Cr3Nb2C2 (C2/m) was studied in GGA-PBEsol, where its mean density of states in a window of roughly ±0.4 eV centred on E_F equals 0.650 states/eV per atom, its polycrystalline shear modulus in the Voigt-Reuss-Hill approximation equals 140.4 GPa, its Hill-averaged Young's modulus equals 363.3 GPa, its Γ-point frequency of the computational cell's topmost phonon branch equals 568.2 cm^-1, its Poisson's ratio from the Hill-averaged bulk and shear moduli equals 0.294 and its v_L (polycrystal) equals 7.729 km s⁻¹.
Within rev-vdW-DF2, a free-standing 2D crystal of 4H(a)-tantalum(IV) selenide (1 layer) is found to have a mean density of states in a window of roughly ±0.2 eV centred on E_F of 0.825 states/eV per atom.
Within r2SCAN+SOC, Al2Ta3 (P4/mbm) (remark: doubtful: it includes the strain energy of another functional's geometry) is found to have a formation energy per atom of -0.29 eV atom⁻¹.
A (100)-oriented surface of Cd2SSe (Pmmn) (3.9 Å film) was studied in HSE06+BSE, where its ground-state direct-exciton binding energy equals 0.797 eV and its energy of the lowest optically active exciton equals 1.064 eV.
tellurium(IV) oxide (TeO2) (Ima2) was studied in MS1, where its calculated minimum direct band gap equals 3.046 eV. In experiments on TeO2 (alpha-TeO2 (paratellurite), P41212), the smallest direct gap is 3.79 eV (powder, diffuse reflectance spectroscopy).
Within WC, the Hf_{Y} defect in MoY6O12 (R-3) (1 in 12) (remark: doubtful: differences from other cells or methods may come from unequal k-meshes, smearings or other settings) is found to have a maximum local spin moment of 0.751 μB.
Zn3CaGe2 (C2/m) was studied in HSE, where its mean density of states in a window of roughly ±0.4 eV centred on E_F equals 0.173 states/eV per atom.
A (100)-oriented surface of Ir2EuSi2 (I4/mmm) (8.1 Å film) was studied in r²SCAN, where its E_vac − E_F equals 4.20 eV.
The Va_{V}^{0} defect (site 2 of 2) in GaV3N (Cmcm) (30-atom cell) was studied in GGA-PBEsol, where its mean density of states in a window of roughly ±0.4 eV centred on E_F equals 0.746 states/eV per atom.
mercury(II) selenide (HgSe) (Pnma) was studied in DSH, where its calculated band gap equals 1.88 eV. Experiment gives HgSe (F-43m) a band gap of 0.0 eV (zero-gap material).
Nb2BaNaO6 (P4/mmm) was studied in HSE, where its mean density of states in a window of roughly ±0.4 eV centred on E_F equals 0.158 states/eV per atom, its polycrystalline shear modulus in the Voigt-Reuss-Hill approximation equals 110.9 GPa, its Hill-averaged Young's modulus equals 280.1 GPa, its elastic constant C11 equals 340.0 GPa, its elastic constant C12 equals 155.0 GPa and its elastic constant C13 equals 98.25 GPa.
Within r2SCAN+rVV10+SOC, the Cd_{Bi} defect (3-fold site) in laitakarite (Bi4Se3) (1 in 16) (remark: doubtful: it includes the strain energy of another functional's geometry) is found to have an energy of substitution of 0.78 eV.